Simulation summary

orthorhombic antiperovskite Ba3GeO by HSE06 -> calculated band gap 0.62 eV [experimental value: band gap = 0.58 eV (orthorhombic inverse perovskite, ceramic, 300 K, diffuse reflectance)]
AsTe2 (P-3m1) by PBEsol -> calculated band gap 0.00 eV
TiPdSi (P-62m), (10-10) surface, 9.2 Å film by HSE06 -> calculated band gap 0.00 eV
cubic TiNaCs2Cl6 (Fm-3m, No. 225) by r2SCAN (remark: doubtful: the run may have ended in a false, metastable or unconverged electronic or spin state) -> calculated band gap 0.00 eV
cubic HfGe (Fm-3m, No. 225), (001) slab, 16.1 Å film by PBEsol -> calculated band gap 0.00 eV [experimental value: bulk HfGe (Pnma): band gap = 0 eV (metallic, no gap)]
tetragonal Al5CoIr4 (P4/mmm, No. 123), (101) slab, 11.6 Å film by BEEF-vdW -> calculated band gap 0.00 eV
MgZrPdZn (F-43m), (110) surface, 9.2 Å film by HISS -> calculated band gap 0.00 eV
AgBS2 (P21), (001) surface, 14.2 Å film by HISS -> calculated band gap 2.50 eV
monoclinic Ni2Sr2As2N (C2/m, No. 12), (010) slab, 9.9 Å film by r2SCAN -> calculated band gap 0.00 eV
Al2Ni2CoTi, film with its surfaces parallel to the (010) planes, about 12 Å thick (on the ordered crystal's own axes), with Cu for the outermost Al by r2SCAN -> calculated band gap 0.00 eV
monoclinic Al10Cu2MoFeLa2 (C2, No. 5) by HSE06 -> calculated band gap 0.00 eV
cubic ZnAuGe (F-43m, No. 216), (110) slab, 4.3 Å film by r2SCAN -> calculated band gap 0.00 eV
orthorhombic AlGaAsSb (Pmc21, No. 26), (010) slab, 14.4 Å film by PBEsol -> calculated band gap 0.28 eV
Ni4In2Sn5Bi (P-42m) by r2SCAN -> calculated band gap 0.00 eV
hexagonal GaSc4C2Sb (P-6m2, No. 187) by r2SCAN+SOC -> calculated band gap 0.00 eV
tetragonal MgBa2F6 (I4/mmm, No. 139), (100) slab, 8.0 Å film by WC (remark: doubtful) -> calculated band gap 6.77 eV
CdGe2O5 (P-1), (010) surface, 9.9 Å film by SOGGA -> calculated band gap 1.61 eV
rhombohedral GaCuPdLa (R3m, No. 160), (11-20) slab, 8.7 Å film by HSE12s -> calculated band gap 0.00 eV
tetragonal Hf3Te (I-4, No. 82), (100) slab, 11.1 Å film by HSE06 -> calculated band gap 0.00 eV
trigonal Sc2BaS3 (P-3m1, No. 164), (11-20) slab, 5.7 Å film by optB88-vdW -> calculated band gap 0.00 eV
cubic In3Yb (Pm-3m, No. 221), (111) slab, 5.3 Å film by r2SCAN+SOC -> calculated band gap 0.00 eV
NaYTl2Cl6 (R-3) by HSE06 -> calculated band gap 5.31 eV
Hf2Ti3CN4 (I4mm), (110) surface, 4.4 Å film by HSE06 -> calculated band gap 0.00 eV
orthorhombic MoTaS4 (Pmma, No. 51), freestanding sheet, 1 layer by HISS+SOC -> calculated band gap 0.00 eV
trigonal Ti3ZrC2S2 (P3m1, No. 156), (11-20) slab, 6.5 Å film by HSE06 -> calculated band gap 0.00 eV
orthorhombic Ga3NP2 (Imm2, No. 44), (010) slab, 16.4 Å film by PBEsol+D3(BJ) -> calculated band gap 0.28 eV
trigonal CrTl2NaCl6 (P-3m1, No. 164), (11-20) slab, 10.3 Å film by HSE06 -> calculated band gap 3.93 eV
orthorhombic ordered In0.5Ga0.5 (Cmmm, No. 65) by HISS -> calculated band gap 0.00 eV
tetragonal Nb2ZrHfSi2 (I4mm, No. 107), (100) slab, 7.6 Å film by r2SCAN+SOC -> calculated band gap 0.00 eV
orthorhombic MoTi (Pmmn, No. 59), (001) slab, 8.9 Å film by HSE06 -> calculated band gap 0.00 eV
Pb4SSe3 (P21/m) by HSE06 -> calculated band gap 0.79 eV
rhombohedral HgCd2O3 (R-3m, No. 166), (11-20) slab, 5.1 Å film by HISS+SOC -> calculated band gap 2.60 eV